Computed values

According to TPSS, TiPtNi2Si4 in Pm, no. 6 (remark: doubtful: it includes the strain energy of another functional's geometry) has a formation energy of -0.44 eV per atom. At the MACE-MPA-0 (machine-learned potential) level, CaPbZr2O6 in P4/mmm, no. 123 shows a formation energy of -2.88 eV per atom. According to r²SCAN, InAgTi2O6 in I-42m, no. 121 has a CBM effective mass of 0.39 m_0. According to PBE0@PBE, a nanosheet of GaS (fixed GaSe cell) has an electron affinity (EA) of 3.73 eV. At the HSE level, Ti2Si3C5 in P3m1, no. 156 (uniaxial strain ε = +0.5% along [0001]) (remark: doubtful: it includes the strain energy of another functional's geometry) shows a strain-induced change in total energy of 0.425 meV atom⁻¹. According to r²SCAN, Mg2CdIn2SiO8 in Cm, no. 8 (biaxially strained by -1.6% in the (001) plane) has a strain-induced change in total energy of 4.690 meV atom⁻¹ and a half-trace of the in-plane stress tensor (compression negative) of -3.781 GPa. According to optB88-vdW, MgY4ScOs2 in R-3m has a density of states within about 0.2 eV of the Fermi energy of 0.834 states/eV per atom. At the RPBE+D3 level, hexagonal close-packed Mg shows a V/N of 23.4 Å3/atom. In experiments on Mg (P63/mmc), the volume is 23.79 Å³/atom (diffraction). According to PBEsol+D3(BJ), CuSn3O4 in P4mm, no. 99 (biaxially strained by +0.8% in the (001) plane) has a density of states within about 0.2 eV of the Fermi energy of 0.219 states/eV per atom. At the MACE-MPA-0 (machine-learned potential) level, AgCd2AlS4 in Pmn21, no. 31 (biaxially strained by +3% in the (001) plane) shows a strain-induced change in total energy of 11.68 meV atom⁻¹ and a half-trace of the in-plane stress tensor (compression negative) of 2.508 GPa. At the r²SCAN level, PtCu2NiSi4 in Pm, no. 6 (fixed PtPd2NiSi4 cell) shows a density of states within about 0.2 eV of the Fermi energy of 0.304 states/eV per atom. According to GGA-PBE, Pd8SiGe3 in P-6m2 (on the lattice of Ni8SiGe3) has a density of states within about 0.4 eV of the Fermi energy of 0.335 states/eV per atom. At the HSE06@PBE level, MgZnSe2 in P3m1, no. 156 (uniaxial strain ε = +2.25% along [0001]) shows a theoretical smallest direct gap of 2.583 eV. At the GGA-PBE level, Pb2HfTiO6 in P4mm, no. 99 (remark: without LO-TO splitting) shows a maximum zone-center phonon frequency (no LO-TO splitting) of 762 cm⁻¹. According to GGA-PBEsol, LiAuB2Si2 in P-3m1, no. 164 has a formation energy of 0.18 eV per atom. At the PET-OMAD-S (machine-learned potential) level, KYAg10 in P6/mmm, no. 191 shows a stiffness matrix element C44 of 26.89 GPa.